{"formula": "orthorhombic lead chloride", "case": "+4.5% biaxial strain in the (001) plane", "xc": "r²SCAN", "remark": "doubtful", "harmonic average of the effective mass of holes over crystal directions [m_0]": 3.802}
{"formula": "KScTi2O6", "sg": "No. 121", "case": "at 12 GPa", "xc": "PBEsol", "harmonic average of the effective mass of holes over crystal directions [m_0]": 1.018}
{"formula": "CuCoTiO4", "sg": "No. 74", "case": "-1% biaxial strain in the (001) plane", "xc": "PBEsol", "ΔE vs. the undeformed cell [meV atom⁻¹]": 1.777, "average in-plane normal stress (+ tensile, − compressive) [GPa]": -2.688}
{"formula": "manganese disulfide (MnS2)", "sg": "No. 58", "xc": "r²SCAN", "remark": "not the ground state; doubtful: it includes the strain energy of another functional's geometry", "ΔE relative to the pyrite structure [meV atom⁻¹]": -46.14}
{"formula": "ordered WSe1.5Te0.5", "sg": "No. 11", "xc": "optB88-vdW", "electron effective mass m* [m_0]": 0.58}
{"formula": "t-tellurium", "case": "+1.5% uniaxial strain along [11-20]", "xc": "r2SCAN+D3(BJ)", "ΔE vs. the undeformed cell [meV atom⁻¹]": 0.361, "tension-positive uniaxial stress [GPa]": 0.248}
{"formula": "Rb3BrI2", "sg": "P4/mmm", "case": "on the lattice of Cs3BrI2", "xc": "PBEsol", "remark": "without LO-TO splitting", "highest optical phonon frequency at Γ [cm^-1]": 86}
{"formula": "zinc silicon nitride (ZnSiN2)", "sg": "No. 166", "xc": "PBE", "harmonic average of the effective mass of holes over crystal directions [m_0]": 0.677}
{"formula": "NiFe", "sg": "Pm-3m", "xc": "PBEsol", "remark": "doubtful", "avg. Fermi velocity vF [10⁵ m/s]": 2.370}
{"formula": "IrRhAl2", "sg": "No. 123", "case": "-1% biaxial strain in the (001) plane", "xc": "PBEsol", "minimum optical phonon frequency ω_min at the Γ point (imaginary modes negative) [cm^-1]": 125.2}
{"formula": "TiV2NbO8", "sg": "No. 65", "case": "-1% uniaxial strain along [100]", "xc": "PBE", "a-axis length [Å]": 6.513, "unit-cell edge length b [Å]": 6.611, "unit-cell parameter c [Å]": 5.955, "calculated density [g/cm3]": 4.801, "mean nearest-neighbour (NN) spacing [Å]": 1.959, "minimum distance from O to its nearest neighbors [Å]": 1.924}
{"formula": "alpha-tin", "sg": "No. 227", "xc": "PBE", "calculated density [g/cm3]": 5.376, "mean nearest-neighbour (NN) spacing [Å]": 2.877, "a-axis length [Å]": 6.644, "mean distance between the tin site and the 4 closest atoms [Å]": 2.877, "experimental value": "density = 5.76 g/cm³ (α, 293 K), a = 6.489 Å (α)"}
{"formula": "Ag3Bi2ScSe6", "sg": "No. 164", "xc": "PET-MAD-S 1.6 (machine-learned potential)", "elastic stiffness coefficient c44 [GPa]": 15.66, "VRH Poisson's ratio": 0.355, "longitudinal sound velocity vl (polycrystalline) [km s⁻¹]": 3.450, "vt (polycrystal) [km s⁻¹]": 1.636, "Debye temperature (elastic) [K]": 190.2}
{"formula": "GaAlBN3", "sg": "No. 156", "xc": "GW (G0W0@PBE)", "calculated energy gap [eV]": 4.13}
{"formula": "CoSBr", "case": "2D slab", "xc": "PBE", "remark": "doubtful", "near-Fermi-level density of states (DOS, window half-width ≈ 0.2 eV) [states/eV per atom]": 0.275}
{"formula": "ordered In0.25Ga0.25Al0.5N", "sg": "No. 156", "xc": "PBE", "remark": "doubtful", "static dielectric constant ε0": 10.5}
{"formula": "Mo3Pd", "sg": "Pm-3m", "xc": "EAM (force field)", "average volume per atom [Å³/atom]": 17.1}
{"formula": "InGa2Bi3", "sg": "No. 156", "case": "-0.8% biaxial strain in the (0001) plane", "xc": "PBEsol", "near-Fermi-level density of states (DOS, window half-width ≈ 0.2 eV) [states/eV per atom]": 0.122, "ΔE vs. the undeformed cell [meV atom⁻¹]": 0.939, "average in-plane normal stress (+ tensile, − compressive) [GPa]": -0.590}
{"formula": "Al4PN3", "sg": "No. 215", "xc": "PBEsol", "remark": "doubtful", "empirical Vickers hardness estimate [GPa]": 11.98, "longitudinal sound velocity vl (polycrystalline) [km s⁻¹]": 9.375, "vt (polycrystal) [km s⁻¹]": 5.162, "Debye temperature (elastic) [K]": 735.8}
{"formula": "GaAl2SbAs2", "sg": "No. 156", "xc": "PET-OMAD-S (machine-learned potential)", "K0 [GPa]": 59}
{"formula": "ordered Zr0.5Ti0.5PdSi2", "sg": "No. 6", "xc": "PBEsol", "near-Fermi-level density of states (DOS, window half-width ≈ 0.2 eV) [states/eV per atom]": 0.305}
{"formula": "scandium oxide (Sc2O3)", "sg": "No. 167", "case": "on the lattice of In2O3", "xc": "PBEsol", "minimum optical phonon frequency ω_min at the Γ point (imaginary modes negative) [cm^-1]": 151.9, "mean electronic dielectric constant ε∞": 4.865, "polarization-averaged long-wavelength refractive index": 2.206, "birefringence (ne − no)": -0.078, "experimental value": "unstrained Sc2O3 (Ia-3): electronic permittivity = 4 (from n squared), refractive index = 1.9943 (single crystal, at 589.3 nm, small-prism refractometry)"}
{"formula": "hexagonal chromium disilicide", "case": "+3% uniaxial strain along [0001]", "xc": "r²SCAN", "remark": "without LO-TO splitting", "highest optical phonon frequency at Γ [cm^-1]": 473, "experimental value": "CrSi2 (P6222): highest zone-centre phonon = 456 cm⁻¹ (the highest Raman-active mode, at 295 K, by Raman spectroscopy, on a single crystal)"}
{"formula": "Pd3Ru", "sg": "No. 221", "xc": "SevenNet-l3i5 (machine-learned potential)", "K0 [GPa]": 195}